Q: What does LDA give for PtS2 [No. 164]?
A: The volume is 16.5 Å³/atom.
In the lab, it shows a volume of 18.26 Å³/atom (diffraction).

Task: estimate the PBE result for ordered ZnS0.5Se0.5 [No. 156] (biaxially strained by +1% in the (0001) plane, cell otherwise fixed) (remark: without LO-TO splitting).
Answer: highest zone-center phonon frequency 278 cm-1

Task: estimate the PBEsol result for ordered AlSb0.75P0.25 [No. 215].
Answer: formation energy -0.18 eV/atom

Task: estimate the MS2 result for ordered Si0.5Ge0.5 [No. 53].
Answer: volume 21.4 Å³/atom

Task: estimate the PET-OMat-S (machine-learned potential) result for Co3GaN [No. 221].
Answer: lowest optical phonon at the zone centre (negative if imaginary) 120.5 cm⁻¹

Q: What does LDA give for Li2BiSbS4 [No. 51] (P = 1 GPa)?
A: The volume is 20.0 Å³/atom.

Q: What does r2SCAN give for an isolated sheet of SnO?
A: The lattice constant a is 3.777 Å, the mean distance to the nearest neighbour is 2.225 Å, the height between the outermost atoms is 2.354 Å, the shortest distance from O to its first shell of neighbours is 2.225 Å and the longest distance from O to its first shell of neighbours is 2.225 Å.

Task: estimate the WC result for HgBe3S3Se [No. 156].
Answer: volume 17.3 Å³/atom

Task: estimate the PBE result for Co2Ni3Cu2 [No. 160] (biaxially strained by -3% in the (0001) plane, cell otherwise fixed).
Answer: density of states within about 0.2 eV of the Fermi level 0.936 states/eV per atom, spin polarisation near the Fermi level -61.65 %, largest spin moment on one atom 1.719 μB, energy relative to the unstrained cell 31.59 meV/atom and mean in-plane stress, positive in tension -16.53 GPa

Q: What does GW (G₀W₀@PBE) give for HgTe [No. 154] (P = 1 GPa)?
A: The calculated band gap is 0.87 eV.
Measurements on HgTe (phase not stated) at ambient pressure find a band gap of 0.0 eV (zero-gap material).

Task: estimate the rev-vdW-DF2 result for SnZnO2 [No. 99].
Answer: calculated band gap 0.00 eV

Q: What does PBE+D3 give for In2BiF [No. 129]?
A: The density of states within about 0.2 eV of the Fermi level is 0.272 states/eV per atom.

Q: What does rigid-ion Morse (force field) give for MgZn2O3 [No. 12] (C2/m ordered phase, 44% dissimilar pairs)?
A: The volume is 9.2 Å³/atom.

Q: What does r2SCAN give for Ti3TaIrCu5 [No. 38] (P = 8 GPa)?
A: The density of states within about 0.2 eV of the Fermi level is 0.458 states/eV per atom.

Task: estimate the rev-vdW-DF2 result for SnZrWSe6 [P3m1].
Answer: density of states within about 0.2 eV of the Fermi level 0.240 states/eV per atom

Q: What does r2SCAN give for Mg2CdZnO4 [C2/m] (+2% biaxial strain in the (100) plane)?
A: The volume is 10.8 Å³/atom.

Q: What does PBE give for TaNbCN [P3m1]?
A: The formation energy is -0.73 eV/atom.

Q: What does HSE06@PBE give for an isolated sheet of GeSe (uniaxial ΔL/L0 = -1.6% along the in-plane direction orthogonal to a shortest lattice vector)?
A: The calculated band gap is 2.88 eV.

Q: What does PBE give for CoNi3W8 [No. 221]?
A: The net magnetic moment is 0.19 μB/atom.

Q: What does PBE give for wurtzite MgTe [P63mc] (+2% biaxial strain in the (0001) plane, other dimensions held)?
A: The energy relative to the unstrained cell is 6.419 meV/atom and the mean in-plane stress, positive in tension is 1.458 GPa.

Task: estimate the PET-OMAD-S (machine-learned potential) result for 4H-SiC (under biaxial strain of +0.5% in the (0001) plane).
Answer: volume 10.4 Å³/atom
When unstrained SiC (R3m) is measured, the volume is 10.33 Å³/atom (diffraction).

Q: What does RPBE give for CuO [No. 131] (cell parameters taken from AgO)?
A: The calculated band gap is 0.00 eV.

Task: estimate the r2SCAN result for PdSn [No. 194].
Answer: density 9.259 g/cm³, mean distance to the nearest neighbour 2.742 Å, lattice constant a 4.088 Å, lattice constant c 5.580 Å and mean distance from the Pd site to its 8 nearest neighbours 2.754 Å

Q: What does PBE give for KH3F4 [R-3c] (+4.5% uniaxial strain along [1-100])?
A: The lattice constant a is 7.680 Å, the lattice constant c is 12.48 Å, the density is 1.897 g/cm³, the mean distance to the nearest neighbour is 1.267 Å, the shortest distance from K to its first shell of neighbours is 2.737 Å and the longest distance from K to its first shell of neighbours is 2.818 Å.
Experiment gives unstrained KH3F4 (R-3c) a = 7.458, c = 11.818 Å (173 K).

Task: estimate the rev-vdW-DF2 result for ordered Ge0.25Si0.75O2 [No. 5] (under biaxial strain of +2% in the (001) plane).
Answer: mean electron effective mass 0.58 m_e

Q: What does LDA give for HfTi2Si3 [No. 65] (P = 12 GPa) (remark: doubtful)?
A: The density of states within about 0.2 eV of the Fermi level is 0.455 states/eV per atom.

Task: estimate the GFN1-xTB (tight binding) result for Pt7Li [No. 225].
Answer: shear modulus (Hill average) 27.75 GPa, Young's modulus (Hill average) 79.13 GPa, elastic constant C11 219.4 GPa, elastic constant C12 156.0 GPa, elastic constant C44 25.41 GPa and Poisson's ratio (Hill average) 0.425

Q: What does LDA give for an isolated sheet of Ge2PBr?
A: The calculated smallest direct gap is 1.173 eV.

Task: estimate the r²SCAN+D4 result for In3B2P3Sb2 [No. 160] (P = 4 GPa).
Answer: density of states within about 0.2 eV of the Fermi level 0.245 states/eV per atom

Q: What does PBE give for Ag2Na2Cl3Br [Pmm2]?
A: The longest distance from Na to its first shell of neighbours is 2.991 Å.

Q: What does PBE+U give for Gd3AsO7 [No. 20]?
A: The net magnetic moment is 0.00 μB/atom.

Task: estimate the r2SCAN result for Sn2Ge3Si7 [No. 156].
Answer: formation energy 0.11 eV/atom